Simulation summary

* tetragonal CuCd2GaSe4 in #121, Pb_{Ga}, 1 of 4 replaced: DFT-PBE lattice constant a 5.962 Å, lattice constant c 12.04 Å, mean distance from the doped site to its 4 nearest neighbours 2.814 Å, change in volume per atom 2.772 %
* hexagonal LiBa3N in #194: DFT-PBEsol lattice constant a 8.129 Å, lattice constant c 6.782 Å, density 3.704 g/cm³, mean distance to the nearest neighbour 2.963 Å, mean distance from Li to its 12 nearest neighbours 4.177 Å [lab value: a = 8.182, c = 6.922 Å (powder X-ray diffraction)]
* hexagonal TaWS2Se2 in #187: PBE+D3(BJ) lattice constant a 3.290 Å, lattice constant c 12.35 Å, density 8.421 g/cm³, mean distance to the nearest neighbour 2.500 Å, mean distance from Ta to its 6 nearest neighbours 2.464 Å
* rhombohedral bismuth ferrite in #161: DFT (r2SCAN) lattice constant a 5.578 Å, lattice constant c 13.87 Å [lab value: a = 5.58, c = 13.857 Å (powder X-ray diffraction)]
* zinc blende indium antimonide: DFT-PBE lattice constant a 6.637 Å, density 5.375 g/cm³, mean distance to the nearest neighbour 2.874 Å, shortest distance between two atoms 2.874 Å [lab value: a = 6.479 Å (zincblende), density 5.775 g/cm³ (298 K)]
* Rb2SBr3I3 in R3m, Sr substituting for Rb (site 1 of 2), 25% Sr: DFT-PBEsol lattice constant a 7.656 Å, lattice constant c 17.96 Å, mean distance from the doped site to its 12 nearest neighbours 3.688 Å, change in volume per atom 0.695 %
* tetragonal RuIrSi2 in #123, In_{Ir}, 1 of 8 replaced: DFT (r2SCAN) lattice constant a 3.015 Å, lattice constant c 5.774 Å
* monoclinic HfNiSi4 in #12: DFT-PBEsol lattice constant a 6.349 Å, lattice constant b 3.674 Å, lattice constant c 8.110 Å, density 6.356 g/cm³, mean distance to the nearest neighbour 2.367 Å, mean distance from Hf to its 8 nearest neighbours 2.732 Å
* 21R-silicon carbide, N_{C} (site 4 of 7), 14.3% N substitution: DFT-PBEsol lattice constant a 3.077 Å, lattice constant c 52.38 Å, mean distance from the doped site to its 4 nearest neighbours 1.889 Å, change in volume per atom -1.237 %
* monoclinic WTiMo2Te8 in #8, Bi_{Te} (site 2 of 4), 1 of 16 replaced: rVV10 lattice constant a 7.246 Å, lattice constant b 28.66 Å, lattice constant c 3.584 Å, mean distance from the doped site to its 3 nearest neighbours 3.014 Å, change in volume per atom 0.226 %
* tetragonal AuTl2 in #140, Pb_{Tl}, 6.25% Pb substitution: DFT-PBE lattice constant a 7.490 Å, lattice constant c 5.710 Å, mean distance from the doped site to its 15 nearest neighbours 3.575 Å, change in volume per atom -0.113 %
* rhombohedral Cd5S3Se2 in #160: DFT-PBEsol lattice constant a 4.194 Å, lattice constant c 51.46 Å
* orthorhombic NiCuZn2 in #47, Pd_{Ni}, in-plane biaxial strain of -2.4%, (010)-oriented ({001} in the tetragonal setting), 1 of 8 sites doped: DFT-PBE lattice constant a 2.633 Å, lattice constant b 3.601 Å, lattice constant c 5.303 Å, mean distance from the doped site to its 12 nearest neighbours 2.646 Å, change in volume per atom 1.195 %
* trigonal HfNb2CN2 in #164: DFT-PBEsol lattice constant a 3.143 Å, lattice constant c 7.706 Å
* monoclinic Hg2Zn3S2Te3 in #8: DFT-PBEsol lattice constant a 7.321 Å, lattice constant b 4.227 Å, lattice constant c 17.58 Å
* MgZn3O4 in Pm: DFT-PBE lattice constant a 5.684 Å, lattice constant b 3.296 Å, lattice constant c 10.54 Å, β of the conventional cell 90.10 °
* tetragonal SnSi2Ge3 in #119, Ga_{Si}, +1% equibiaxial strain parallel to (001), Ga doping level 10%: DFT-PBEsol lattice constant a 4.085 Å, lattice constant c 17.10 Å, mean distance from the doped site to its 4 nearest neighbours 2.467 Å, change in volume per atom 0.173 %
* MoSi in P213, Ga substituting for Si, 25% Ga: DFT (r2SCAN) lattice constant a 4.898 Å, mean distance from the doped site to its 13 nearest neighbours 2.821 Å, change in volume per atom 2.303 %
* 3R-niobium disulfide: PBE+D3(BJ) lattice constant a 3.299 Å, lattice constant c 17.63 Å, density 4.709 g/cm³, mean distance to the nearest neighbour 2.463 Å, mean spacing of the layers 5.876 Å [lab value: a = 3.333 Å (3-layer polytype, powder X-ray diffraction), density 4.4 g/cm³ (rhombohedral, 298 K)]
* trigonal InGaN2 in #156: DFT-PBE lattice constant a 3.398 Å, lattice constant c 5.562 Å, density 6.345 g/cm³, mean distance to the nearest neighbour 2.017 Å, shortest distance between two atoms 1.946 Å
* stannite-type CuZn2GaSe4: DFT-PBEsol lattice constant a 5.614 Å, lattice constant c 11.15 Å
* Ge2Si9C in P3m1: DFT-PBEsol lattice constant a 3.746 Å, lattice constant c 18.65 Å
* CdZn2O3 in Imm2: DFT-PBEsol lattice constant a 3.302 Å, lattice constant b 10.01 Å, lattice constant c 4.730 Å
* orthorhombic TaW2MoSe8 in #25: r²SCAN+rVV10 lattice constant a 3.348 Å, lattice constant b 13.01 Å, lattice constant c 5.803 Å
* HfTi3O8 in Cm, N substituting for O (site 1 of 8), 1 in 24: DFT-PBEsol lattice constant a 12.48 Å, lattice constant b 3.794 Å, lattice constant c 6.639 Å, mean distance from the doped site to its 3 nearest neighbours 2.011 Å, change in volume per atom 0.594 %
* hexagonal Cd2Mn3O8 in #186, N_{O} (next to 3 Mn), 1 of 16 replaced: DFT-PBE lattice constant a 5.909 Å, lattice constant c 10.35 Å, mean distance from the doped site to its 3 nearest neighbours 1.873 Å, change in volume per atom 0.162 %
* Mo2S3Se, 2D sheet: DFT (r2SCAN) lattice constant a 3.217 Å, lattice constant b 5.567 Å, height between the outermost atoms 3.260 Å
* orthorhombic MnZn5Se6 in #25, P_{Se} (site 4 of 4), 1 of 12 replaced: DFT-PBE lattice constant a 4.021 Å, lattice constant b 12.18 Å, lattice constant c 5.725 Å, mean distance from the doped site to its 4 nearest neighbours 2.357 Å, change in volume per atom -1.798 %
* cubic Laves phase HfZn2, Ta_{Hf}, 25% Ta substitution: DFT (r2SCAN) lattice constant a 7.219 Å, mean distance from the doped site to its 16 nearest neighbours 3.010 Å, change in volume per atom -2.383 %
* C15 NaPt2 in #227: DFT (r2SCAN) lattice constant a 7.509 Å [lab value: a = 7.482 Å (diffraction)]
* orthorhombic Cd2HgS3 in #44, with -0.75% equibiaxial strain applied parallel to (001): DFT-PBEsol lattice constant a 4.104 Å, lattice constant b 12.30 Å, lattice constant c 5.900 Å
* monoclinic HZO in #11: DFT-PBEsol lattice constant a 6.267 Å, lattice constant b 3.571 Å, lattice constant c 6.269 Å, density 8.440 g/cm³, mean distance to the nearest neighbour 2.065 Å, β of the conventional cell 110.6 °